Simulation summary

Q: What does PET-OMat-S (machine-learned potential) give for LiCl (lithium chloride) (P6₃mc) (-0.8% uniaxial strain along [0001])?
A: The average volume per atom is 21 Å^3/atom.
When unstrained LiCl (Fm-3m) is measured, the volume is 17.00 Å³/atom (diffraction).

Task: estimate the PET-OMAD-S (machine-learned potential) result for CsGeI₃ (cesium triiodogermanate) (R3m).
Answer: average volume per atom 41 Å^3/atom
In the lab, it shows a volume of 42.79 Å³/atom (293 K, diffraction).

Task: estimate the GGA-PBEsol result for HfZrAl₆ (I4mm).
Answer: average volume per atom 17 Å^3/atom

Q: What does GGA-PBEsol give for Ti₅Ge₃ (P6₃/mcm) (-1.5% uniaxial strain along [0001])?
A: The average volume per atom is 15 Å^3/atom.
In the lab, unstrained Ti5Ge3 (P63/mcm) shows a volume of 16.06 Å³/atom (diffraction).

Q: What does GGA-PBEsol give for MgIn₃ (Cmmm)?
A: The average volume per atom is 24 Å^3/atom.

Task: estimate the WC result for cubic hafnium(IV) oxide (Fm-3m).
Answer: average volume per atom 11 Å^3/atom
When it is measured, the volume is 11.15 Å³/atom (diffraction).

Task: estimate the r²SCAN result for WMoO₆ (Imma) (-1.5% biaxial strain in the (001) plane).
Answer: average volume per atom 14 Å^3/atom

Task: estimate the GGA-PBEsol result for Ca₃PF₃ (Pm-3m).
Answer: average volume per atom 20 Å^3/atom

Q: What does r2SCAN+D3(BJ) give for WMoS2Se2 (Cm) (+1.5% biaxial strain in the (100) plane)?
A: The average volume per atom is 20 Å^3/atom.

Q: What does PET-MAD-S 1.6 (machine-learned potential) give for TaNb₂N₃ (R32) (-1% biaxial strain in the (0001) plane)?
A: The average volume per atom is 11 Å^3/atom.

Task: estimate the GGA-PBE result for Ba2H6CoO6 (P21/c) (+1.2% biaxial strain in the (010) plane).
Answer: average volume per atom 11 Å^3/atom
Experiment gives unstrained Ba2H6CoO6 (P21/c) a volume of 10.73 Å³/atom (298 K, diffraction).

Task: estimate the GGA-PBEsol result for Ti₂VPtGe₄ (Pm) (at 4 GPa).
Answer: average volume per atom 15 Å^3/atom

Task: estimate the PET-OMat-S (machine-learned potential) result for Ru₂IrNi (Pmm2) (+1.5% uniaxial strain along [100]).
Answer: average volume per atom 13 Å^3/atom

Task: estimate the PBE+D3(BJ) result for CdHgAsF (P-6m2).
Answer: average volume per atom 23 Å^3/atom

Q: What does GGA-PBEsol give for MgAl₃B₈ (Pmmm) (+3.6% biaxial strain in the (001) plane)?
A: The average volume per atom is 9 Å^3/atom.

Q: What does MACE-MPA-0 (machine-learned potential) give for CdZnGe₂O₆ (R3)?
A: The average volume per atom is 11 Å^3/atom.

Task: estimate the Stillinger-Weber (force field) result for Hg2SSe (Cm).
Answer: average volume per atom 27 Å^3/atom

Q: What does rigid-ion Morse (force field) give for Zn₂Sn₃O₈ (P6₃mc)?
A: The average volume per atom is 12 Å^3/atom.

Q: What does GGA-PBEsol give for RhIrO₄ (Cmmm) (at 12 GPa)?
A: The average volume per atom is 10 Å^3/atom.

Task: estimate the GGA-PBE result for Suzuki-type Li₆MgCl₈ (Fm-3m).
Answer: average volume per atom 19 Å^3/atom

Q: What does PET-OMAD-S (machine-learned potential) give for defect chalcopyrite zinc indium selenide?
A: The average volume per atom is 26 Å^3/atom.
When it is measured, the volume is 26.60 Å³/atom (diffraction).

Task: estimate the SevenNet-l3i5 (machine-learned potential) result for alpha-germanium(II) telluride (at 4 GPa).
Answer: average volume per atom 25 Å^3/atom
As measured, GeTe (Fm-3m) at ambient pressure has a volume of 26.81 Å³/atom (diffraction).

Task: estimate the DFT-LDA result for MoCu₅ (Cm).
Answer: average volume per atom 12 Å^3/atom

Q: What does PBE+D3(BJ) give for Sb2Te3 (R-3m) (-3% biaxial strain in the (0001) plane)?
A: The average volume per atom is 31 Å^3/atom.
In experiments on unstrained Sb2Te3 (R-3m), the volume is 31.24 Å³/atom (diffraction).

Q: What does GGA-PBEsol give for SrGa₂Se₄ (strontium selenogallate) (Cccm)?
A: The average volume per atom is 26 Å^3/atom.

Q: What does PET-OMAD-S (machine-learned potential) give for Mo₆AlPt (Pm-3)?
A: The average volume per atom is 15 Å^3/atom.

Task: estimate the GGA-PBEsol result for CeYCo₆B₄ (P6/mmm) (-1.5% biaxial strain in the (0001) plane).
Answer: average volume per atom 10 Å^3/atom

Task: estimate the PET-OMat-S (machine-learned potential) result for MnFe₂Pd₃Ni₆ (Pmm2) (+2.4% biaxial strain in the (001) plane).
Answer: average volume per atom 13 Å^3/atom

Q: What does DFT-LDA give for Pb2TiMnO6 (P4/mmm)?
A: The average volume per atom is 11 Å^3/atom.

Task: estimate the GFN1-xTB (tight binding) result for TiW₂MoS₈ (P3m1).
Answer: average volume per atom 17 Å^3/atom

Task: estimate the DFT-LDA result for alpha-NiS (P63/mmc) (-1% biaxial strain in the (0001) plane).
Answer: average volume per atom 12 Å^3/atom
Experiment gives unstrained NiS (P63/mmc) a volume of 13.60 Å³/atom (diffraction).

Task: estimate the LAK result for Zr₂GeSiO₈ (C2/m).
Answer: average volume per atom 11 Å^3/atom